{"formula": "Sn3As4", "sg": "P63/m", "xc": "PET-OMat-S (machine-learned potential)", "formation energy [eV atom⁻¹]": 0.14}
{"formula": "In₃YO₆", "sg": "R3", "xc": "GGA-PBEsol", "mean atomic volume [Å³ per atom]": 13.1}
{"formula": "ordered Sn₀.₅Si₀.₅C", "sg": "P3m1", "case": "38% unlike-species pairs, P3m1 ordering", "xc": "GGA-PBEsol", "reciprocal of the direction-averaged inverse hole effective mass [m₀]": 0.553}
{"formula": "ordered HfS₁.₅Se₀.₅", "case": "2D slab, uniaxially strained in-plane by +3%, normal to a shortest lattice vector, remaining dimensions unchanged", "xc": "GGA-PBE", "mean nearest-neighbour distance [angstrom]": 2.576, "thickness between the outermost atoms [angstrom]": 3.012, "minimum first-shell coordination distance d_min of S [angstrom]": 2.547, "maximum distance from S to its first-shell neighbors [angstrom]": 2.582}
{"formula": "NbMo2N3", "sg": "P63/mmc", "xc": "PET-MAD-S 1.6 (machine-learned potential)", "bulk modulus K [GPa]": 299}
{"formula": "ZrSiC₂", "sg": "P3m1", "xc": "PET-MAD-S 1.6 (machine-learned potential)", "elastic constant C44 [GPa]": 33.10, "VRH Poisson's ratio": 0.313}
{"formula": "1T-PtSe2", "sg": "P-3m1", "case": "-3% biaxial strain in the (0001) plane", "xc": "PBE+D3(BJ)", "mean atomic volume [Å³ per atom]": 19.4, "experimental value": "unstrained PtSe2 (P-3m1): volume = 20.18 Å³/atom (diffraction)"}
{"formula": "ordered Ge₀.₂₅Si₀.₇₅", "sg": "P-4m2", "case": "(100) plane strained biaxially by -1.5%", "xc": "GW (G0W0@PBEsol)", "calculated bandgap [eV]": 0.71}